DFT results

We ran PBE0 on wurtzite InN and found that its cell volume per atom is 15.4 Å³/atom. When InN (P63mc) is measured, the volume is 15.39 Å³/atom (diffraction).